Simulation summary

Formula; Space group; System; Theory; Remark; Result; measured
hexagonal Si3B3O9N; P-6c2; -; DFT (r2SCAN); -; "modulus of elasticity in shear 56 GPa; elastic modulus (E) 144 GPa"; -
fergusonite YNbO4; C2/c; -; HSEsol; -; "theoretical min. direct gap 5.38 eV; theoretical electronic band gap Eg with SOC included 5.17 eV; calculated density 5.72 g/cc; E_hull (compound itself excluded from the hull) -109 meV atom⁻¹"; band gap 4.55 eV (monoclinic fergusonite, powder, UV-vis diffuse reflectance), optical gap 4.3 eV (luminescence excitation spectrum), density 5.52 g/cm³
tetragonal ZnGeN2; P-4m2; -; DFT (r2SCAN); -; r2SCAN-calculated ε_inf 5.73; -
(101) tetragonal LiZnPSe4 surface; I-4; -; r²SCAN+rVV10; perhaps lowered by a distortion; E_surf 0.50 J m⁻²; -
(001) tetragonal Pt2PI surface; P-4m2; -; DFT (r2SCAN); -; work function φ 5.15 eV; -
tetragonal Sc3C4; P4/m; -; DFT (r2SCAN); -; theoretical energy gap 0.00 eV; -
monoclinic Ca2Si5N8; Cc; -; DFT (r2SCAN); -; "modulus of elasticity in shear 97 GPa; elastic modulus (E) 246 GPa"; -
tetragonal ZnGa3Al4; P4/mmm; -; r²SCAN, from the Fermi surface; -; mean plasma energy ħω_p 11.88 eV; -
trigonal NaIrSe2; P-3m1; -; r²SCAN+rVV10; -; "calculated density 7.66 g/cc; E_hull (compound itself excluded from the hull) -21 meV atom⁻¹; E_coh 4.26 eV/atom"; -
(101) tetragonal AgAlTe2 surface; I-42d; -; r²SCAN+rVV10; -; E_surf 0.45 J m⁻²; -
cubic Rh2Sb; Fm-3m; spin-orbit: if heavy; the Boltzmann equation for a metal (on r²SCAN's electron-phonon coupling, with PBEsol's spin-orbit correction); -; "phonon contribution to the electrical resistivity at room temperature at the r2SCAN level, with any spin-orbit coupling (SOC) correction included 5.47 μΩ-cm; r2SCAN electron-phonon resistivity at room temperature in the lowest-resistivity direction, including any SOC correction 5.47 μΩ-cm; resistivity along the most resistive direction divided by that along the least resistive (r²SCAN, any spin-orbit correction included) 1.00; conduction-electron mean free path at room temperature calculated with r2SCAN plus any correction for spin-orbit interaction 21.5 nm; electron momentum relaxation time at room temperature (Drude model) 26.9 fs; ρ(300 K) for 8 nm × 8 nm wire (r2SCAN, SOC-corrected where applicable) 20.9 μΩ-cm"; -
YSiS; P3m1; wavelength: 633, thickness: 10; DFT-PBEsol; -; "a* (+ red, − green) 2; CIELAB b* -21; chroma 22; solar absorption efficiency of a flat surface 47 %; luminous transmittance in daylight (10 nm film) 73 %; width of the spectral range with hyperbolic behavior 0.00 eV"; -
orthorhombic GaAlTe3; Cmc2_1; gap: HSE06, wavelength: 589, thickness: 500; r²SCAN with independent particles and HSE06's gap; -; "polarization anisotropy of the absorption onset 0.74 eV; linear absorption coefficient at a wavelength of 589 nm 1.85 per μm; theoretical maximum solar cell efficiency for a film 500 nm thick 10.7 %; independent-particle electronic dielectric constant 8.27"; -
monoclinic BAsO3; Cc; -; G₀W₀@r²SCAN (with r²SCAN's spin-orbit coupling added); -; "theoretical direct bandgap Eg,dir (G0W0 with SOC) 7.91 eV; theoretical minimum direct gap minus fundamental gap from G0W0 with spin-orbit coupling 0.44 eV"; -
Hf2TiC3; P-3m1; -; DFT (r2SCAN); -; volume 11.7 A^3/atom; -
monoclinic In2Ga2GeSiAs3P; Cm; -; hybrid DFT (HSE06); -; theoretical min. direct gap 1.08 eV; -